compound; space group; case; functional; remark; result; experimental value
V2GaC; P63/mmc; +2% biaxial strain in the (0001) plane, other dimensions held; CHGNet 0.3.0 (machine-learned potential); -; "energy relative to the unstrained cell 7.316 meV/atom; mean in-plane stress, positive in tension 4.847 GPa"; -
Fe2V; I4/mmm; -; PBEsol; doubtful; net magnetic moment 1.07 μB/atom; -
CaGeS2; Fd-3m; -; vdW-DF3-opt2; -; "hole mass (harmonic mean over directions) 1.165 m_e; shear modulus (Hill average) 41.37 GPa; Young's modulus (Hill average) 102.2 GPa; elastic constant C11 156.9 GPa; elastic constant C12 17.86 GPa"; -
InS3Si; P-31m; -; HSE06+D3; -; "lattice constant a 6.189 Å; lattice constant c 6.712 Å; density 3.566 g/cm³; mean distance to the nearest neighbour 2.235 Å; shortest distance from Si to its first shell of neighbours 2.129 Å; longest distance from Si to its first shell of neighbours 2.244 Å"; -
Ru3Co3Ni2; Immm; -; PBEsol; -; lowest optical phonon at the zone centre (negative if imaginary) 147.5 cm⁻¹; -
Mg2PbS3; P3m1; -; r2SCAN; -; formation energy -1.21 eV/atom; -
MgTe; P63/mmc; at 4 GPa; vdW-DF2; -; volume 30.9 Å³/atom; MgTe (P63mc) at ambient pressure: volume 32.42 Å³/atom (diffraction)
Sb8Se9; R-3m; -; rev-vdW-DF2; without LO-TO splitting; highest zone-center phonon frequency 197 cm-1; -